## Zr2PdSb3 (P-4m2)
r2SCAN results
lattice constant a: 3.955 Å
lattice constant c: 8.648 Å

## MgPb3S2Se2 (R-3m), (10-10) surface, 4.7 Å film
LDA results
remark: doubtful: it includes the strain energy of another functional's geometry
surface energy: 0.38 J/m2

## TaTi2C3 (#164)
optPBE-vdW results
density of states within about 0.4 eV of the Fermi level: 0.263 states/eV per atom

## BiSb2Te4 (R-3m)
LDA results
remark: doubtful
density of states within about 0.2 eV of the Fermi level: 0.495 states/eV per atom

## LaAg3Al (#107), substitutional indium on the aluminum site (In(Al)), site fraction 1/5
BEEF-vdW results
remark: doubtful: it includes the strain energy of another functional's geometry
substitution energy: 0.28 eV

## YMoN3 (P21/m), (110) surface, 6.0 Å film
HISS+SOC results
ionization potential: 6.52 eV

## FeZn2Al6 (P31m), Mg substituting for Zn, 1 in 12
HSE06 results
substitution energy: 0.76 eV

## magnesium tin nitride (#122)
PBEsol results
lowest optical phonon at the zone centre (negative if imaginary): 161.9 cm⁻¹

## Sc4FeCo3 (#139), (100) surface plane, 8.7-Å-thick slab
HISS results
remark: doubtful
spin polarisation near the Fermi level: 44.20 %

## Zr2Co (#140)
HSE06 results
density of states within about 0.4 eV of the Fermi level: 0.724 states/eV per atom

## Ca3GeN3 (#148), neutral nitrogen-site vacancy (V(N)), supercell size: 28 atoms
PBEsol results
net spin moment of the cell: 1 μB
largest spin moment on one atom: 0.032 μB

## V3NiIr2 (#12)
PBEsol results
density of states within about 0.4 eV of the Fermi level: 0.925 states/eV per atom
energy of mixing from VIr and VNi in the P4/mmm structure: -28.21 meV/atom

## AgCuAl6 (#225), substitutional manganese on the copper site (Mn(Cu)), site fraction 1/4
r2SCAN results
remark: doubtful
substitution energy: -0.56 eV

## Hf4InTe8 (#166), neutral indium-site vacancy (V(In)), supercell size: 52 atoms
SCAN+rVV10 results
density of states within about 0.4 eV of the Fermi level: 0.312 states/eV per atom

## FeTeO3F (#14)
HSE06 results
remark: not the ground state
lattice constant a: 5.148 Å
lattice constant b: 5.106 Å
lattice constant c: 12.80 Å
density: 5.134 g/cm³
mean distance to the nearest neighbour: 1.910 Å
β of the conventional cell: 105.6 °
measured: a = 5.067, b = 5.055 Å (single crystal, single-crystal X-ray diffraction, on the paper's own axes)

## W4STe7 (#156), substitutional arsenic on the tellurium site (As(Te)) (site 1 of 7), site fraction 1/28
r2SCAN+rVV10 results
substitution energy: 0.66 eV